Computed values

crystal & space group & system & method & remark & result & measured \\
\hline
NaCl-type ytterbium arsenide & - & - & rVV10 & - & theoretical bandgap energy 0.00 eV & band gap 0 eV (a metal, no gap) \\
erbium orthoferrite & Pnma, #62 & - & PBE0 & 4f levels left out & theoretical direct gap E$_g$^dir 4.42 eV & ErFeO3 (Pnma): band gap 2.1 eV (nanostructure) \\
gamma-TiAl & P4/mmm & - & rev-vdW-DF2 & - & lattice constant a 2.807 Å; unit-cell parameter c 4.061 Å & TiAl (tetragonal P4/mmm): a = 2.826, c = 4.074 Å (phase in multiphase Dy-doped Ti-Al alloy, XRD Rietveld refinement) \\
CsTi3Bi5 & P6/mmm & - & LAK & - & c$_{33}$ 19.4 GPa; c$_{44}$ 8.0 GPa; c$_{66}$ 22.4 GPa & - \\
Ca3Cr2Si3O12 & Ia-3d & - & vdW-DF2 & - & average volume per atom 11.5 Å^3/atom & volume 10.79 Å³/atom (diffraction) \\
ruthenium dioxide & P4$_2$/mnm, #136 & - & HSE06+D3 & - & maximum Gamma-point phonon wavenumber with the LO-TO correction 810 cm^-1 & - \\
CrOCl & Pmmn & - & DFT (PBE) & - & b-axis length 3.888 Å; unit-cell parameter c 8.830 Å & b = 3.864 Å (on the paper's own axes) \\
barium-I & - & - & r²SCANh & - & Debye temperature θ$_D$ 107 K & Debye temperature 110 K (low temperature) \\
benitoite (BaTiSi$_3$O$_9$) & - & - & HSEsol & - & ΔH$_f$ -3.16 eV per atom & - \\
half-Heusler ErPdBi & - & - & vdW-DF2 & - & bulk modulus K 66 GPa & - \\
YPtSb & F-43m & - & vdW-DF3-opt2 & - & average volume per atom 23.7 Å^3/atom & volume 23.05 Å³/atom (diffraction) \\
chalcostibite copper antimony disulfide & - & - & optB86b-vdW & - & ΔH$_f$ -0.29 eV per atom & formation enthalpy -126.9 kJ/mol (powder, 298 K, EMF with a Cu+ solid electrolyte) \\
sodium indate & R-3m, #166 & on the r2SCAN structure & HISS & - & theoretical direct gap E$_g$^dir 4.63 eV & band gap 3.9 eV (rhombohedral delafossite, powder, diffuse reflectance spectroscopy) \\
thiospinel zinc thiochromite & - & - & BLYP & - & average volume per atom 19.0 Å^3/atom & volume 17.78 Å³/atom (diffraction) \\
rock-salt ZrC & Fm-3m & - & B3LYP & - & ΔH$_f$ -0.96 eV per atom & formation enthalpy -44.1 kcal/mol (298 K) \\
Ag$_2$PdO$_2$ & Immm, #71 & - & revPBE+D3 & - & ΔH$_f$ -0.09 eV per atom & - \\
CrB-type scandium monosilicide & - & - & r²SCAN+D4 & - & lattice constant a 3.977 Å; b-axis length 9.860 Å; unit-cell parameter c 3.653 Å & a = 3.988, b = 9.882, c = 3.659 Å (powder, experimental cell quoted from ICSD 42946, on the paper's own axes) \\
B2 YIr & - & - & r²SCAN+D4 & in its own antiferromagnetic order & net spin moment 0.00 Bohr magnetons per atom & - \\
tin(IV) fluoride & I4/mmm, #139 & - & PBE0 & - & ΔH$_f$ -2.48 eV per atom & formation enthalpy -1188 kJ/mol, or -2.463 eV/atom (298.15 K) \\
Ba$_3$Bi$_2$TeO$_9$ & P-3c1, #165 & - & BLYP & - & theoretical bandgap energy 2.11 eV & - \\
Sr3Ga3TaSi2O14 & P321 & - & r²SCAN+D3 & - & ΔH$_f$ -2.96 eV per atom & - \\
CoSb3 & Im-3 & - & HSE06+D3 & - & theoretical bandgap energy 0.75 eV & band gap 0.23 eV (skutterudite) \\
ScOs2 & P63/mmc & - & HSEsol & - & average volume per atom 16.1 Å^3/atom & - \\
T′-Nd2CuO4 & I4/mmm & - & r²SCAN0 & - & average volume per atom 13.5 Å^3/atom & volume 13.57 Å³/atom (293 K, diffraction) \\
chromia & R-3c, #167 & - & DFT (r2SCAN) & - & lattice constant a 4.944 Å; unit-cell parameter c 13.642 Å & a = 4.959 Å (corundum, 298 K) \\
chromium(III) sulfate & R-3, #148 & - & r²SCAN+rVV10 & - & average volume per atom 12.2 Å^3/atom & volume 12.30 Å³/atom (diffraction) \\
Bi12GeO20 & I23 & - & DFT (r2SCAN) & - & total (electronic + ionic) dielectric constant 36.8 & static permittivity 38 (constant strain) \\
mercuric chloride & Pnma, #62 & - & PBE0 & it relaxed far from the starting structure & ΔH$_f$ -0.75 eV per atom & formation enthalpy -55 kcal/mol, or -0.795 eV/atom (HgCl2 type, 298 K) \\
Magnéli phase tetravanadium heptoxide & - & - & r²SCANh & - & theoretical bandgap energy 0.96 eV & band gap 0.15 eV \\
stibnite-type bismuth sulfide & - & - & vdW-DF3-opt2, under hydrostatic pressure & - & bulk modulus K 37 GPa & bulk modulus 36.6 GPa (pressure-volume equation of state) \\
defect chalcopyrite zinc gallium selenide & I-4, #82 & - & B3LYP & - & ΔH$_f$ -0.79 eV per atom & - \\
chalcopyrite silver gallium sulfide & I-42d, #122 & - & r²SCANh & - & Debye temperature θ$_D$ 254 K & Debye temperature 255 K (T → 0 K) \\